With G₀W₀@r2SCAN (with r2SCAN's spin-orbit coupling added), we obtain for TlLaO$_{3}$ in #185 a calculated lowest direct G₀W₀ quasiparticle gap including SOC of 2.66 eV and a calculated ΔE$_{g}$ (direct minus fundamental, SOC-corrected G0W0) of 0.08 eV.

With r2SCAN with the gap of HSE06, with independent particles, we obtain for Al2Ti2TaNbO12 in Pma2 a k (film, λ = 193 nm) of 1.25 and a real part of the film's complex refractive index at 193 nm of 2.25.

With r²SCAN, we obtain for Cs$_{2}$WO$_{4}$ in #62 a magnetic moment per atom of 0.00 μ_B/atom.

With HSE06+D3, we obtain for SbOCl2 in Cm a formation enthalpy of -0.89 eV/atom.

Calculations on CuZnAsO$_{4}$ in #62 with r2SCAN+U yield a magnetic moment per atom of 0.00 μ_B/atom.

With anisotropic Eliashberg theory in r2SCAN, we obtain for RuRh$_{3}$ in #166 (spin-orbit: if heavy) an anisotropic Eliashberg T$_{c}$ (r2SCAN, with any spin-orbit correction) of 1.4 K.

Calculations on Cs3AsTe3 in P21/m with r2SCAN+rVV10 yield a κ$_{L}$ along the highest-κ direction at room temperature (r2SCAN, BTE) of 0.41 W m⁻¹ K⁻¹.

With r²SCAN, we obtain for AgIr$_{3}$O$_{8}$ in #12 (ISPIN = 1) a formation enthalpy of -0.71 eV/atom.

Calculations on NiCuAl3 in P3m1 with r²SCAN yield a magnetic moment per atom of 0.00 μ_B/atom.

With r2SCAN+rVV10, we obtain for ordered Hg$_{0.5}$Cd$_{0.5}$AsP in #21 a shear elastic modulus of 23 GPa and a Young modulus of 60 GPa.

With PBE0, we obtain for LuCdF$_{5}$ in #148 a high-frequency relative permittivity of 2.41, a lowest optical phonon frequency at Γ of 49 cm-1 and a max. Gamma-point phonon frequency (incl. LO/TO splitting) of 545 cm-1.

Calculations on Sr$_{2}$LaGeN in #62 with r²SCAN yield a magnetic moment per atom of 0.00 μ_B/atom.

Calculations on Ba2CuO3 in Immm with r2SCAN+U yield a calculated Kane energy at the minimum direct band gap of 1.08 eV, a calculated absorption onset offset E$_{onset}$ − E$_{g}$ of 0.08 eV, a birefringence (λ = 589 nm) of 1.468 and a n at 589 nm of 1.73.

With Boltzmann equation in r2SCAN, we obtain for calcite-type ScBO$_{3}$ (temperature: 300) an isotropic average of the lattice thermal conductivity tensor at room temperature (Boltzmann transport, r2SCAN meta-GGA) of 17.96 W m⁻¹ K⁻¹, a κ$_{lat}$ along the lowest-conductivity axis (T = 300 K, BTE, r²SCAN) of 17.17 W m⁻¹ K⁻¹, a max-to-min anisotropy ratio of the phonon thermal conductivity at room temperature from r²SCAN BTE calculations of 1.07, an average frequency-normalised phonon linewidth at room temperature (Boltzmann transport, r2SCAN) of 1.09 % and a wave-like tunneling fraction of the lattice thermal conductivity at room temperature from the Boltzmann transport equation with r2SCAN of 2.30 %. In the lab, ScBO3 (R-3c) shows a thermal conductivity of 23 W/(m K) (along c, 300 K, absolute steady-state longitudinal heat flow).

With r2SCAN+rVV10, we obtain for tetragonal SiS$_{2}$ in #122 a shear elastic modulus of 23 GPa and a Young modulus of 56 GPa.

Calculations on (PH4)Br·3HF in R3 with r2SCAN+rVV10 yield a shear elastic modulus of 3 GPa and a Young modulus of 9 GPa.

With DD-RSH-CAM with spin-orbit coupling, we obtain for GaAlO3 in R-3 a calculated energy band gap of 7.66 eV. Experimentally, GaAlO3 (alloy, R-3c) has a band gap of 6.45 eV (film, XPS energy-loss onset).

With r²SCAN, we obtain for Li$_{2}$Y$_{2}$MgHfZr$_{3}$N$_{8}$ in #1 a formation enthalpy of -1.57 eV/atom.

With r²SCAN, we obtain for Ti$_{3}$Co$_{3}$BeB$_{2}$ in #189 (spin-orbit: if heavy) a logarithmic moment ω$_{log}$ of the Eliashberg spectral function at the r2SCAN level, after any spin-orbit correction of 23.3 meV and a r2SCAN λ⟨ω²⟩ with spin-orbit correction where applied of 319 meV².

With r²SCAN, we obtain for CaCu4P2 in R-3m a volume per atom of 14.7 Å³/atom.

With r²SCAN, we obtain for Sr$_{2}$Mg$_{2}$Cu$_{3}$Zn$_{12}$ in #166 a bulk modulus K of 74 GPa.

Calculations on LiGaTiGeO$_{6}$ in #146 with PBEsol yield a bulk modulus K of 163 GPa.

Calculations on Mg$_{2}$MnAu$_{3}$Sb$_{3}$ in #119 with r²SCAN yield a mass density of 8.72 g/cm^3, an energy relative to competing phases of 12 meV per atom, a cohesive energy of 3.12 eV/atom and an electronic DOS g(E$_{F}$) of 0.10 per eV per atom.

With vdW-DF3-opt2, we obtain for ordered Ga$_{2}$SiAsTe$_{0.5}$Se$_{1.5}$ in #156 a volume per atom of 25.0 Å³/atom.

With r²SCAN, we obtain for pyrochlore Gd$_{2}$Ti$_{2}$O$_{7}$ a formation enthalpy of -3.59 eV/atom. In the lab, it shows a formation enthalpy of -3823 kJ/mol (high-temperature oxide melt solution calorimetry).

Calculations on Nb2O3F3 in R-3m with r²SCAN yield a formation enthalpy of -3.14 eV/atom.

Calculations on TlNi$_{4}$O$_{8}$ in #87 with r²SCAN yield a magnetic moment per atom of 0.08 μ_B/atom.

Calculations on ordered W$_{0.5}$Mo$_{0.5}$TeSe in #187 with a fit to the RPA's screening (on r2SCAN's bands) yield a range-separation parameter μ of 1.33 Å⁻¹.

Calculations on Pa$_{2}$Fe$_{3}$Co in #166 with r²SCAN yield a maximum local magnetic moment of 2.44 Bohr magnetons, a saturation magnetic polarisation J$_{s}$ of 0.10 T and a magnitude of the spin polarisation P at the Fermi energy of 1 %.

With Boltzmann equation in r2SCAN+U, we obtain for MnTiO$_{4}$ in #65 (temperature: 300) (remark: without scattering by spins) a κ$_{l}$,avg (300 K, phonon BTE, r2SCAN+U) of 22.59 W m⁻¹ K⁻¹, a lattice thermal conductivity along the least conductive direction at room temperature (BTE, r2SCAN+U) of 17.41 W m⁻¹ K⁻¹ and a κ$_{L}$,max/κ$_{L}$,min at room temperature from the r²SCAN+U phonon BTE of 1.79.

Calculations on the (001) surface of Pb4La4Ti7O24 in Cmce with r²SCAN (remark: perhaps lowered by a distortion) yield a surface energy of 1.84 J/m².

Calculations on MnAlSi in #22 with r2SCAN+rVV10 yield a formation enthalpy of -0.25 eV/atom.